{"compound": "Ga6Se7", "space_group": "P21/m", "system": "at 2 GPa", "method": "PBEsol", "length of lattice vector a [Å]": 8.684, "lattice parameter b [Å]": 3.797, "length of lattice vector c [Å]": 16.28, "mass density [g/cc]": 6.095, "⟨dNN⟩ [Å]": 2.531, "shortest Se nearest-neighbour distance [Å]": 2.474}
{"compound": "GdGaAl4", "space_group": "P6322", "method": "PBE+U", "length of lattice vector a [Å]": 5.512, "length of lattice vector c [Å]": 17.30}
{"compound": "W₂MoS₆ (tungsten molybdenum sulfide)", "space_group": "P3m1, trigonal", "system": "(0001) biaxial strain, ε = -1.5%", "method": "r²SCAN+D3(BJ)", "length of lattice vector a [Å]": 3.122, "length of lattice vector c [Å]": 18.69, "mass density [g/cc]": 6.903, "⟨dNN⟩ [Å]": 2.393, "shortest S nearest-neighbour distance [Å]": 2.389, "d_max from S to its first coordination shell [Å]": 2.395}
{"compound": "WTiO₄ (tungsten titanium oxide)", "space_group": "Cmmm, orthorhombic", "system": "5 GPa", "method": "PBEsol", "length of lattice vector a [Å]": 6.593, "lattice parameter b [Å]": 6.813, "length of lattice vector c [Å]": 2.822, "mass density [g/cc]": 7.746, "⟨dNN⟩ [Å]": 1.957, "shortest Ti nearest-neighbour distance [Å]": 1.953}
{"compound": "La₂PbTiO₆ (lanthanum lead titanium oxide)", "space_group": "R-3, rhombohedral", "system": "(0001) biaxial strain, ε = +2.4%", "method": "PBE", "length of lattice vector a [Å]": 6.276, "length of lattice vector c [Å]": 14.04, "mass density [g/cc]": 6.540, "⟨dNN⟩ [Å]": 2.154, "shortest Pb nearest-neighbour distance [Å]": 2.591, "d_max from Pb to its first coordination shell [Å]": 2.591}
{"compound": "N2 Si1 Zn1", "space_group": "P3m1, trigonal", "system": "6 GPa", "method": "PBE", "length of lattice vector a [Å]": 3.041, "length of lattice vector c [Å]": 5.214, "mass density [g/cc]": 4.832, "⟨dNN⟩ [Å]": 1.781, "shortest N nearest-neighbour distance [Å]": 1.654, "d_max from N to its first coordination shell [Å]": 2.075}
{"compound": "RuIrO₄ (ruthenium iridium oxide)", "space_group": "Cmmm, orthorhombic", "system": "(100) biaxial strain, ε = -2.25%", "method": "r²SCAN", "length of lattice vector a [Å]": 6.433, "lattice parameter b [Å]": 6.217, "length of lattice vector c [Å]": 3.077, "mass density [g/cc]": 9.642, "⟨dNN⟩ [Å]": 1.934, "shortest Ru nearest-neighbour distance [Å]": 1.944}
{"compound": "intermetallic PtPdAu₂", "space_group": "P2/m, monoclinic", "system": "+0.5% [001] uniaxial strain", "method": "PBE", "length of lattice vector a [Å]": 4.958, "lattice parameter b [Å]": 2.860, "length of lattice vector c [Å]": 4.989, "mass density [g/cc]": 17.35, "⟨dNN⟩ [Å]": 2.859, "shortest Pt nearest-neighbour distance [Å]": 2.859}
{"compound": "Rb2Ni2V4O13", "space_group": "C2/m", "method": "PBE+U", "length of lattice vector a [Å]": 15.84, "lattice parameter b [Å]": 3.802, "length of lattice vector c [Å]": 9.187, "lattice angle β of the conventional cell [degrees]": 100.8}
{"compound": "Na₂Ni₃NbO₈ (sodium nickel niobium oxide)", "space_group": "R-3m, rhombohedral", "method": "PBE+U", "length of lattice vector a [Å]": 6.220, "length of lattice vector c [Å]": 15.06}
{"compound": "PtHgO2", "space_group": "P21/c", "method": "PBEsol", "length of lattice vector a [Å]": 5.007, "lattice parameter b [Å]": 4.463, "length of lattice vector c [Å]": 5.416, "mass density [g/cc]": 11.94, "⟨dNN⟩ [Å]": 2.031, "lattice angle β of the conventional cell [degrees]": 100.5}
{"compound": "F2 Mn1 O3 V1", "space_group": "P2₁/m, monoclinic", "method": "PBE+U", "length of lattice vector a [Å]": 3.234, "lattice parameter b [Å]": 11.12, "length of lattice vector c [Å]": 5.563, "lattice angle β of the conventional cell [degrees]": 104.0}
{"compound": "Ga2Al3Sb5", "space_group": "Cm", "system": "-3% biaxial strain in the (001) plane", "method": "PBE", "length of lattice vector a [Å]": 14.16, "lattice parameter b [Å]": 4.276, "length of lattice vector c [Å]": 10.82, "mass density [g/cc]": 4.743, "⟨dNN⟩ [Å]": 2.649, "shortest Sb nearest-neighbour distance [Å]": 2.643}
{"compound": "B1 In1 Sb2", "space_group": "P-4m2, tetragonal", "system": "(001) biaxial strain, ε = -1%", "method": "PBE", "length of lattice vector a [Å]": 4.069, "length of lattice vector c [Å]": 6.317, "mass density [g/cc]": 5.861, "⟨dNN⟩ [Å]": 2.487, "shortest Sb nearest-neighbour distance [Å]": 2.384, "d_max from Sb to its first coordination shell [Å]": 2.384}
{"compound": "rock-salt BaS", "method": "PBE", "length of lattice vector a [Å]": 6.447, "mass density [g/cc]": 4.199, "⟨dNN⟩ [Å]": 3.223, "observed": "a = 6.37 Å (face-centered cubic), density 4.25 g/cm³ (given as specific gravity)"}
{"compound": "rock-salt HfC", "space_group": "Fm-3m", "method": "PBE", "length of lattice vector a [Å]": 4.647, "mass density [g/cc]": 12.61, "⟨dNN⟩ [Å]": 2.324, "observed": "a = 4.64 Å (powder, X-ray diffraction), density 12.5 g/cm³"}